DFT results

## YLuSi2O7 (C2/m), -1% biaxial strain in the (100) plane
DFT-r2SCAN results
hole effective mass m$_{h}$* harmonically averaged over directions: 2.800 mₑ
total energy per atom referenced to zero strain: 2.033 meV atom⁻¹
mean biaxial stress (tension positive): -2.250 GPa

## Nb$_{5}$Te$_{4}$ (I4/m, No. 87), using the Nb$_{5}$Se$_{4}$ cell parameters
DFT (LDA) results
mean density of states in a window of roughly ±0.2 eV centred on E$_{F}$: 0.581 states/eV per atom

## Ti3V3Al2C4 (P3m1)
PET-OMAD-S (machine-learned potential) results
heat of formation: -0.73 eV/atom

## Co$_{3}$Ni (P6$_{3}$/mmc, No. 194)
PET-OMat-S (machine-learned potential) results
heat of formation: -0.02 eV/atom

## Rb2LiInCl6 (P4/mmm), on the lattice of Cs2LiInCl6
DFT-PBE results
theoretical band gap E$_{g}$: 1.17 eV

## MnFeNi$_{6}$ (P4/mmm, No. 123), under biaxial strain of -1.2% in the (110) plane
DFT-PBEsol results
mean density of states in a window of roughly ±0.2 eV centred on E$_{F}$: 0.755 states/eV per atom
spin polarization around the Fermi energy: -35.48 %
highest spin moment of any atom: 3.325 Bohr magnetons

## SnSe, sheet, -1% biaxial strain in its plane
revPBE results
IP: 4.30 eV

## NbW$_{3}$S$_{2}$Se$_{6}$ (P3m1, No. 156)
rev-vdW-DF2 results
heat of formation: -0.71 eV/atom

## NaZn$_{2}$ (P6/mmm, No. 191), external pressure of 16 GPa
DFT-r2SCAN results
mean density of states in a window of roughly ±0.2 eV centred on E$_{F}$: 0.239 states/eV per atom

## CuBiBr$_{4}$ (Cmmm, No. 65)
DFT-HSE06 results
theoretical band gap E$_{g}$: 1.82 eV

## WMoS2Se2 (P-6m2)
optB88-vdW results
conduction-band effective mass: 0.66 mₑ

## tetragonal copper(I) sulfide, [110] axis strained uniaxially by -0.5%
DFT-r2SCAN results
lattice parameter a: 4.054 Å
lattice parameter c: 10.62 Å
density: 6.058 g/cm^3
mean nearest-neighbour distance: 2.272 Å
smallest first-neighbour distance of copper: 2.271 Å
longest Cu bond length in the first coordination shell: 2.743 Å
lab value: Cu2S (tetragonal, P41212): density 5.93 g/cm³ (quenched high-pressure form, specific gravity); unstrained Cu2S (P43212): a = 3.996, c = 11.287 Å (diffraction)

## TePF (P-6m2, No. 187)
rev-vdW-DF2 results
theoretical band gap E$_{g}$: 0.00 eV

## GaAlTe3 (Cm)
DFT-PBEsol results
mean first-shell distance at the Te site: 2.751 Å

## Au$_{4}$Cu$_{5}$Sn$_{3}$ (P3m1, No. 156)
PET-OMat-S (machine-learned potential) results
lowest zone-center optical phonon frequency (negative if imaginary): -30.57 cm⁻¹

## MgCdZnO$_{3}$ (P3m1, No. 156), -3% (0001) biaxial strain, out-of-plane dimension fixed
DFT-PBEsol results
conduction-band effective mass: 0.22 mₑ

## Ge$_{5}$Si$_{7}$ (P3m1, No. 156), under biaxial strain of -1.5% in the (10-10) plane
GFN1-xTB (tight binding) results
remark: doubtful: the gap is so narrow that the bands may be crossed or inverted
theoretical direct band gap: 0.554 eV

## TiSi (Cmmm), +0.5% biaxial strain in the (010) plane
DFT-PBE results
lowest zone-center optical phonon frequency (negative if imaginary): 121.1 cm⁻¹

## LaB6 (Pm-3m)
MACE-MPA-0 (machine-learned potential) results
aggregate compressional wave velocity V$_{P}$: 8.568 km/s
transverse acoustic velocity v$_{T}$ in polycrystalline form: 4.738 km/s
θ$_{D}$^el: 719.9 K
lab value: Debye temperature 404 K (298 K, from elastic constants)

## In$_{2}$BN$_{3}$ (P6$_{3}$mc, No. 186)
DFT-PBEsol results
hole effective mass m$_{h}$* harmonically averaged over directions: 0.183 mₑ

## La$_{2}$LuAlO$_{6}$ (C2/m, No. 12), [001] axis strained uniaxially by +1.6%
HSE06@PBE results
theoretical direct band gap: 6.039 eV

## Li$_{2}$CdSiSe$_{4}$ (I-4, No. 82), under biaxial strain of +2.4% in the (001) plane
DFT-PBEsol results
hole effective mass m$_{h}$* harmonically averaged over directions: 0.798 mₑ
total energy per atom referenced to zero strain: 2.456 meV atom⁻¹
mean biaxial stress (tension positive): 0.688 GPa

## PbGe$_{11}$ (P3m1, No. 156)
GFN1-xTB (tight binding) results
cell volume per atom: 25.6 Å3/atom

## TaCd$_{3}$ (Pm-3m, No. 221), +1% (001) biaxial strain, out-of-plane dimension fixed
DFT-PBEsol results
mean density of states in a window of roughly ±0.2 eV centred on E$_{F}$: 0.362 states/eV per atom
mean Fermi speed: 5.338 10⁵ m/s
total energy per atom referenced to zero strain: 2.669 meV atom⁻¹
mean biaxial stress (tension positive): 2.495 GPa